Calculations on antifluorite dimagnesium germanide with DFT-LDA yield an isotropic Poisson ratio (VRH) of 0.185, a speed of sound (longitudinal, polycrystalline) of 6.065 km s⁻¹, a polycrystalline shear wave velocity of 3.771 km s⁻¹ and a Debye temperature from elastic wave velocities of 447.9 K. When it is measured, the Debye temperature is 363 K (300 K).
Calculations on Ruddlesden–Popper Li₂SrNb₂O₇ (space group Cmcm, No. 63) with HSE06@PBE (remark: doubtful: the cell may not be fully relaxed) yield a calculated minimum direct energy gap of 3.739 eV.
With r2SCAN meta-GGA, we obtain for monoclinic Ge₅Si₁₁ (space group Pm, No. 6) (+1% biaxial strain in the (010) plane) a strain energy of 2.727 meV per atom and a mean biaxial stress (tension positive) of 2.103 GPa.
With DFT (PBEsol), we obtain for orthorhombic GeSiO₄ (space group Cmmm, No. 65) (-1% uniaxial strain along [001]) a distance from oxygen to the furthest atom in its first coordination sphere of 1.934 Å and an average lateral strain of 0.329 %.
With rev-vdW-DF2, we obtain for rhombohedral SnRuN₂ (space group R3m, No. 160) a cell volume per atom of 15.2 Å^3/atom.
Calculations on orthorhombic AlB₃N₄ (space group Pmm2, No. 25) (at 3 GPa) with PBE+D3(BJ) yield a CBM effective mass of 0.69 m_e.
Calculations on cubic silver metaniobate (AgNbO₃) (space group Pm-3m, No. 221) with r2SCAN meta-GGA yield a mass density of 6.647 g/cm3, an average nearest-neighbor distance of 2.145 Å, an a-axis lattice constant of 3.961 Å and a mean distance d_avg of the 12 nearest atoms from the Ag site of 2.801 Å. Experiment gives AgNbO3 (Pm-3m) a = 3.96 Å (cubic Pm-3m, 903 K). Experiment gives AgNbO3 (phase not stated) a density of 6.8 g/cm³ (theoretical (X-ray) density).
With PET-OMat-S (machine-learned potential), we obtain for trigonal ZrSiC₂ (space group P3m1, No. 156) (-1.6% biaxial strain in the (0001) plane) a cell volume per atom of 13.2 Å^3/atom.
With DFT-LDA, we obtain for tetragonal potassium acid fluoride (KHF₂) (space group I4/mcm, No. 140) (-1.2% biaxial strain in the (110) plane) (remark: without LO-TO splitting) a highest-frequency Γ mode without LO–TO splitting of 1774 1/cm. When unstrained KHF2 (I4/mcm) is measured, the highest zone-centre phonon is 1450 cm⁻¹ (infrared absorption between 90 and 293 K).
Calculations on Sr2VIrO6 (space group C2/m) with PBE+U yield a cell volume per atom of 12.2 Å^3/atom.
With DFT-LDA, we obtain for B31 nickel monosilicide a DOS near EF (about ±0.2 eV) of 0.242 states/eV per atom.
Calculations on monoclinic Hg₄SSeTe₂ (space group P2/m, No. 10) with MACE-MPA-0 (machine-learned potential) yield a G_Hill of 13.31 GPa and a modulus of elasticity (Hill average) of 36.77 GPa.
With DFT (PBEsol), we obtain for trigonal Cu₄In₃GaO₈ (space group P-3m1, No. 164) (-0.75% biaxial strain in the (0001) plane) a CBM effective mass of 0.47 m_e.
With r2SCAN meta-GGA, we obtain for monoclinic Pd₃PtGe₂Si₂ (space group Pm, No. 6) (+0.5% uniaxial strain along [100]) a DOS near EF (about ±0.2 eV) of 0.243 states/eV per atom.
With SevenNet-0 (machine-learned potential), we obtain for rhombohedral Pb₂SSe (space group R-3m, No. 166) a formation energy from the elements of -0.56 eV/atom.
With DFT (PBEsol), we obtain for monoclinic RuBi₂FeO₆ (space group C2/m, No. 12) a DOS near EF (about ±0.2 eV) of 0.626 states/eV per atom and a spin polarization near EF of -33.52 %.
With DFT (PBEsol), we obtain for hexagonal tungsten diarsenide (WAs₂) (space group P6₂22, No. 180) a cell volume per atom of 15.9 Å^3/atom.
With DFT (PBEsol), we obtain for tetragonal SrZrS₂F₂ (space group P4mm, No. 99) a cell volume per atom of 15.9 Å^3/atom.
With PET-OMAD-S+D3(BJ) (machine-learned potential), we obtain for cubic cadmium(II) telluride (-0.5% uniaxial strain along [111]) a strain energy of 0.144 meV per atom and a uniaxial stress (tension positive) of -0.256 GPa.
Calculations on SiGe (space group Pmma) (-2% biaxial strain in the (010) plane) with DFT (PBEsol) yield an a-axis lattice constant of 3.849 Å, a b lattice parameter of 3.981 Å, a unit-cell parameter c of 5.437 Å, a mass density of 4.016 g/cm3, an average nearest-neighbor distance of 2.365 Å and a distance from germanium to the closest atom in its first coordination shell of 2.395 Å.
Calculations on AgCuCoSn (space group F-43m) (at 7.5 GPa) with DFT (PBEsol) yield a cell volume per atom of 14.0 Å^3/atom.
With DFT (PBE), we obtain for rhombohedral Zr₂Si₃C₃Sn₂ (space group R3m, No. 160) a cell volume per atom of 17.5 Å^3/atom.
Calculations on Ga2In3AlN6 (space group Pmm2) (at 4 GPa) with DFT (PBEsol) (remark: doubtful: the gap is so narrow that the bands may be inverted) yield a hole effective mass mh* harmonically averaged over directions of 0.574 m_e.
With DFT (PBE), we obtain for orthorhombic NiTaO₄ (space group Cmmm, No. 65) a formation energy from the elements of -1.87 eV/atom.
Calculations on V5B2Si (space group I4/mcm) (+1% biaxial strain in the (001) plane) with TPSS yield a DOS near EF (about ±0.4 eV) of 0.485 states/eV per atom.
With DFT (PBEsol), we obtain for an isolated sheet of TiReS₄ a DOS near EF (about ±0.2 eV) of 0.322 states/eV per atom.
With revTPSS, we obtain for tetragonal Sr₂HfSnO₆ (space group I4/m, No. 87) a CBM effective mass of 0.37 m_e.
Calculations on rhombohedral Zn₂Pb₂As₃P (space group R3m, No. 160) with PET-MAD-S 1.6 (machine-learned potential) yield a C44 of 24.19 GPa.
With DFT-LDA, we obtain for monoclinic Ga₄As₃P (space group Cm, No. 8) (-1% biaxial strain in the (001) plane) a cell volume per atom of 21.3 Å^3/atom.
Calculations on hexagonal AlB₂N₃ (space group P6₃mc, No. 186) (+1% biaxial strain in the (0001) plane) with DFT-LDA yield a min. optical phonon freq. at Γ (imag. as negative) of 124.3 1/cm and an average electronic part of the relative permittivity of 4.833.
With r2SCAN+rVV10, we obtain for trigonal Ga₃B₃N₅As (space group P3m1, No. 156) (+1.5% biaxial strain in the (0001) plane) a cell volume per atom of 10.4 Å^3/atom.
Calculations on CaF2-type platinum dialuminide (+1% biaxial strain in the (001) plane) with DFT (PBE) yield a min. optical phonon freq. at Γ (imag. as negative) of 224.0 1/cm.